r2SCAN gives hexagonal CdHf<sub>2</sub>N (10-10) in P6<sub>3</sub>/mmc a work function φ of 3.96 eV.
HSEsol predicts that Mg2ZnO3 in Cmc21 has a net spin moment of 0.00 μB per atom.
r2SCAN gives Co2Si3 in P-3m1 a mean atomic volume of 11.6 A^3/atom.
r2SCAN+rVV10 gives 1T'-TaTe2 in C2/m a bulk elastic modulus of 41 GPa.
r2SCAN+rVV10 predicts that tetragonal Y<sub>4</sub>Se<sub>7</sub> (100) in P-42m has a work function φ of 3.75 eV.
RPBE predicts that the (001) surface of Co4Ga3Ge in P4/mmm (remark: on (001), next to Co) has a dissociative chemisorption energy of H<sub>2</sub> with fragments on neighbouring sites at the RPBE level of 0.45 eV.
r2SCAN+rVV10 predicts that pyrochlore iridate Ir<sub>2</sub>Y<sub>2</sub>O<sub>7</sub> has a calculated band gap of 0.00 eV. When it is measured, the band gap is 0.4 eV (optical conductivity at low temperature).
r2SCAN+U+rVV10 predicts that rhombohedral ZrSiO<sub>3</sub> in R-3 has a net spin moment of 0.00 μB per atom.
PBEsol gives monoclinic Nb<sub>3</sub>CuO<sub>8</sub> in P2<sub>1</sub>/c an E<sub>f</sub> of -2.39 eV/atom.
r2SCAN+rVV10 gives tetragonal Al<sub>2</sub>SiS in I-42d a net spin moment of 0.00 μB per atom.
r2SCAN gives interstitial C in tetragonal Be<sub>3</sub>ZnO<sub>4</sub> in I-42m an interstitial carbon binding energy of -7.19 eV, an excess volume of the cell with one added C atom over the pristine cell of 12.0 Å3 and a change in total magnetic moment of the cell on adding one C atom of 2 Bohr magnetons.
a hydrogen-like model (on r2SCAN's band mass) gives interstitial Zn in CuHg2AlSe4 in I-4 (remark: a hydrogen-like estimate) an E<sub>C</sub> − E<sub>D</sub> of 0.00 eV and a distance of the deepest charge transition level from the closer band edge of 0.01 eV.
RPBE gives monoclinic PtRbAs (100) in P2<sub>1</sub>/c (remark: relaxed again to an a axis 6% longer than its try's) an adsorption energy of atomic hydrogen at the GGA-RPBE level of 0.28 eV, an adsorption energy of atomic oxygen at the GGA-RPBE level of 0.44 eV and a RPBE adsorption energy difference E<sub>ads</sub>(H) − E<sub>ads</sub>(O) of -0.17 eV.
r2SCAN gives triclinic W<sub>5</sub>La<sub>36</sub>AsO<sub>72</sub> in P-1 a mean atomic volume of 16.0 A^3/atom.
r2SCAN gives thiospinel CuIr2S4 in Fd-3m a density of 8.00 g/cm3, a decomposition energy ΔE<sub>d</sub> (compound minus competing phases) of -31 meV per atom, a cohesive energy of the solid of 4.77 eV/atom and a total DOS at the Fermi energy of 0.56 per eV per atom. Experimentally, CuIr2S4 (Fd-3m) has a density of 7.84 g/cm³ (cuproiridisite).
r2SCAN gives PbLa2Te4 in I-42d an ion-clamped dielectric constant (r²SCAN) of 12.45.
r2SCAN gives interstitial Se in orthorhombic Nb<sub>3</sub>C in Pmmn (remark: with one C atom pushed out of its site) an excess volume of the cell with one added Se atom over the pristine cell of 22.2 Å3.
r2SCAN predicts that eight-layer shifted hexagonal perovskite Nb<sub>6</sub>CoBa<sub>8</sub>O<sub>24</sub> has a density of 6.33 g/cm3, a decomposition energy ΔE<sub>d</sub> (compound minus competing phases) of 0 meV per atom and a cohesive energy of the solid of 6.39 eV/atom.
r2SCAN predicts that a neutral Al vacancy in Sc6Rh7Al16 in Fm-3m has a vacancy-induced Δμ<sub>tot</sub> of 0.00 Bohr magnetons.
r2SCAN gives cubic Fe<sub>3</sub>Ge in Pm-3m a shear modulus of 74 GPa and a Young's modulus of elasticity of 194 GPa.
r2SCAN+rVV10 gives tetragonal ZnHgGe<sub>2</sub>As<sub>4</sub> in I-4 a bulk elastic modulus of 68 GPa.
r2SCAN gives corundum-type Nb<sub>2</sub>Mg<sub>4</sub>O<sub>9</sub> (0001) an IP of 5.70 eV.
HSE06 gives Nd8YCr7O24 in P-1 a density of 6.94 g/cm3 and a decomposition energy ΔE<sub>d</sub> (compound minus competing phases) of 35 meV per atom.
HSE06 predicts that CrVO4-type InPO4 in Cmcm has a calculated band gap of 4.47 eV. Experimentally, it has a band gap of 4.5 eV (orthorhombic).